First-principles data

rhombohedral Mn4GeSe8 in R-3m
functional: DFT-r2SCAN
shear modulus of elasticity: 27.2 GPa
Young's modulus: 66.1 GPa
Poisson's ratio σ: 0.21
density: 5.26 g cm⁻³
bulk modulus B: 36.8 GPa
universal anisotropy index A^U: 0.45

monoclinic TlC3ON3 in C2/c
functional: DFT-r2SCAN
shear modulus of elasticity: 7.2 GPa
Young's modulus: 18.1 GPa
Poisson's ratio σ: 0.26
density: 3.88 g cm⁻³
bulk modulus B: 12.5 GPa
universal anisotropy index A^U: 0.64

tetragonal ScTi2InN in P4/mmm
functional: DFT-r2SCAN
shear modulus of elasticity: 76.4 GPa
Young's modulus: 193 GPa
Poisson's ratio σ: 0.26
density: 5.70 g cm⁻³
bulk modulus B: 135 GPa
universal anisotropy index A^U: 0.29

orthorhombic Mg8AuAl2 in Immm
functional: DFT-r2SCAN
shear modulus of elasticity: 22.1 GPa
Young's modulus: 57.8 GPa
Poisson's ratio σ: 0.31
density: 3.27 g cm⁻³
bulk modulus B: 49.7 GPa
universal anisotropy index A^U: 1.5

Fe4AlGe in Pmc21
functional: DFT-r2SCAN
shear modulus of elasticity: 66.6 GPa
Young's modulus: 174 GPa
Poisson's ratio σ: 0.31
density: 7.20 g cm⁻³
bulk modulus B: 150 GPa
universal anisotropy index A^U: 0.76

tetragonal TaCo4Ga3 in I4/mmm
functional: DFT-r2SCAN
shear modulus of elasticity: 97.9 GPa
Young's modulus: 252 GPa
Poisson's ratio σ: 0.29
density: 10.6 g cm⁻³
bulk modulus B: 199 GPa
universal anisotropy index A^U: 0.30

Mg2Fe3Sb in R-3m
functional: DFT-r2SCAN
shear modulus of elasticity: 54.0 GPa
Young's modulus: 136 GPa
Poisson's ratio σ: 0.26
density: 5.75 g cm⁻³
bulk modulus B: 92.3 GPa
universal anisotropy index A^U: 0.29

tetragonal BaSrAg2Te2F2 in P4mm
functional: DFT-r2SCAN
shear modulus of elasticity: 20.0 GPa
Young's modulus: 52.8 GPa
Poisson's ratio σ: 0.32
density: 6.37 g cm⁻³
bulk modulus B: 47.6 GPa
universal anisotropy index A^U: 0.61

tetragonal Ag6InAl in P4/mmm
functional: DFT-r2SCAN
shear modulus of elasticity: 23.7 GPa
Young's modulus: 65.8 GPa
Poisson's ratio σ: 0.39
density: 9.36 g cm⁻³
bulk modulus B: 99.7 GPa
universal anisotropy index A^U: 5.4

RhPtGe2 in P21/m
functional: DFT-r2SCAN
shear modulus of elasticity: 81.8 GPa
Young's modulus: 212 GPa
Poisson's ratio σ: 0.29
density: 11.7 g cm⁻³
bulk modulus B: 169 GPa
universal anisotropy index A^U: 0.19

monoclinic Nb3Pt4Ga2 in C2/m
functional: DFT-r2SCAN
shear modulus of elasticity: 84.7 GPa
Young's modulus: 226 GPa
Poisson's ratio σ: 0.33
density: 14.1 g cm⁻³
bulk modulus B: 227 GPa
universal anisotropy index A^U: 0.53

hexagonal ScMo2 in P63/mmc
functional: DFT-r2SCAN
shear modulus of elasticity: 46.8 GPa
Young's modulus: 128 GPa
Poisson's ratio σ: 0.37
density: 7.25 g cm⁻³
bulk modulus B: 165 GPa
universal anisotropy index A^U: 0.21

Ti3Nb in Pmmn
functional: DFT-r2SCAN
shear modulus of elasticity: 28.8 GPa
Young's modulus: 80.4 GPa
Poisson's ratio σ: 0.39
density: 5.63 g cm⁻³
bulk modulus B: 127 GPa
universal anisotropy index A^U: 5.5

orthorhombic CaY2Zn2 in Cmcm
functional: DFT-r2SCAN
shear modulus of elasticity: 31.0 GPa
Young's modulus: 76.1 GPa
Poisson's ratio σ: 0.23
density: 4.56 g cm⁻³
bulk modulus B: 46.4 GPa
universal anisotropy index A^U: 0.29

cubic Cu3(AsF6)F6 in Im-3m
functional: DFT-r2SCAN
shear modulus of elasticity: 33.8 GPa
Young's modulus: 90.1 GPa
Poisson's ratio σ: 0.33
density: 3.73 g cm⁻³
bulk modulus B: 90.6 GPa
universal anisotropy index A^U: 2.2

tetragonal La2RuCu3Sn4 in P-4m2
functional: DFT-r2SCAN
shear modulus of elasticity: 33.2 GPa
Young's modulus: 88.6 GPa
Poisson's ratio σ: 0.33
density: 8.00 g cm⁻³
bulk modulus B: 88.9 GPa
universal anisotropy index A^U: 0.16

cubic SrGe2S5 in Fd-3m
functional: r²SCAN+rVV10
shear modulus of elasticity: 19.7 GPa
Young's modulus: 50.4 GPa
Poisson's ratio σ: 0.28
density: 3.31 g cm⁻³
bulk modulus B: 37.6 GPa
universal anisotropy index A^U: 0.03

LaIn2Ge2 in P-3m1
functional: DFT-r2SCAN
shear modulus of elasticity: 22.9 GPa
Young's modulus: 60.8 GPa
Poisson's ratio σ: 0.33
density: 6.53 g cm⁻³
bulk modulus B: 59.4 GPa
universal anisotropy index A^U: 2.3

B2 VTc
functional: DFT-r2SCAN
shear modulus of elasticity: 137 GPa
Young's modulus: 352 GPa
Poisson's ratio σ: 0.29
density: 9.10 g cm⁻³
bulk modulus B: 273 GPa
universal anisotropy index A^U: 0.41

orthorhombic magnesium oxide in Ibam
functional: DFT-r2SCAN
shear modulus of elasticity: 66.4 GPa
Young's modulus: 170 GPa
Poisson's ratio σ: 0.28
density: 2.96 g cm⁻³
bulk modulus B: 125 GPa
universal anisotropy index A^U: 2.3
observed: MgO (Fm-3m): bulk modulus = 162.8 GPa (298 K, isothermal); MgO (cubic, Fm-3m): Young's modulus = 320 GPa, Poisson's ratio = 0.175 (polycrystal, 293 K); MgO (magnesia, Fm-3m): density = 3.58 g/cm³; MgO (rock salt, Fm-3m): shear modulus = 130 GPa (293 K)

YMgSn2 in P4/mmm
functional: DFT-r2SCAN
shear modulus of elasticity: 23.2 GPa
Young's modulus: 61.8 GPa
Poisson's ratio σ: 0.33
density: 5.91 g cm⁻³
bulk modulus B: 60.2 GPa
universal anisotropy index A^U: 0.77

triclinic C9H9N3O4 in P-1
functional: r²SCAN+rVV10
shear modulus of elasticity: 6.4 GPa
Young's modulus: 17.0 GPa
Poisson's ratio σ: 0.32
density: 1.56 g cm⁻³
bulk modulus B: 14.4 GPa
universal anisotropy index A^U: 9.6

anticotunnite magnesium silicide
functional: DFT-r2SCAN
shear modulus of elasticity: 31.6 GPa
Young's modulus: 80.7 GPa
Poisson's ratio σ: 0.28
density: 2.17 g cm⁻³
bulk modulus B: 59.6 GPa
universal anisotropy index A^U: 1.1
observed: Mg2Si (Fm-3m): shear modulus = 47.6 GPa (single crystal, isotropic average of measured single-crystal elastic constants), Poisson's ratio = 0.18, density = 1.94 g/cm³ (300 K), bulk modulus = 55 GPa; Mg2Si (antifluorite, Fm-3m): Young's modulus = 120 GPa

MgInVO4 in P41
functional: r²SCAN+U
shear modulus of elasticity: 67.6 GPa
Young's modulus: 178 GPa
Poisson's ratio σ: 0.31
density: 5.13 g cm⁻³
bulk modulus B: 160 GPa
universal anisotropy index A^U: 0.30

Y2Pt3AuSi4 in P-4m2
functional: DFT-r2SCAN
shear modulus of elasticity: 54.7 GPa
Young's modulus: 147 GPa
Poisson's ratio σ: 0.35
density: 10.2 g cm⁻³
bulk modulus B: 159 GPa
universal anisotropy index A^U: 0.34

monoclinic lanthanum yttrium oxide in C2
functional: DFT-r2SCAN
shear modulus of elasticity: 50.6 GPa
Young's modulus: 134 GPa
Poisson's ratio σ: 0.33
density: 5.51 g cm⁻³
bulk modulus B: 130 GPa
universal anisotropy index A^U: 0.10

NiGaO3 in P-1
functional: r²SCAN+U
shear modulus of elasticity: 96.7 GPa
Young's modulus: 252 GPa
Poisson's ratio σ: 0.30
density: 6.21 g cm⁻³
bulk modulus B: 208 GPa
universal anisotropy index A^U: 0.16

trigonal CaLa2N in P-3m1
functional: r²SCAN+rVV10
shear modulus of elasticity: 16.1 GPa
Young's modulus: 42.5 GPa
Poisson's ratio σ: 0.32
density: 4.61 g cm⁻³
bulk modulus B: 38.3 GPa
universal anisotropy index A^U: 3.9

tetragonal Mg4Pd2Zn in P4/mmm
functional: DFT-r2SCAN
shear modulus of elasticity: 27.2 GPa
Young's modulus: 72.5 GPa
Poisson's ratio σ: 0.33
density: 4.91 g cm⁻³
bulk modulus B: 71.6 GPa
universal anisotropy index A^U: 0.92

rhombohedral BiInO2 in R-3m
functional: DFT-r2SCAN
shear modulus of elasticity: 42.2 GPa
Young's modulus: 114 GPa
Poisson's ratio σ: 0.35
density: 8.80 g cm⁻³
bulk modulus B: 124 GPa
universal anisotropy index A^U: 2.4

tetragonal LaY6In in P4/mmm
functional: DFT-r2SCAN
shear modulus of elasticity: 25.1 GPa
Young's modulus: 62.2 GPa
Poisson's ratio σ: 0.24
density: 5.13 g cm⁻³
bulk modulus B: 39.8 GPa
universal anisotropy index A^U: 1.0

monoclinic CsRbSe5 in Cm
functional: r²SCAN+rVV10
shear modulus of elasticity: 10.2 GPa
Young's modulus: 26.1 GPa
Poisson's ratio σ: 0.28
density: 4.55 g cm⁻³
bulk modulus B: 18.9 GPa
universal anisotropy index A^U: 1.1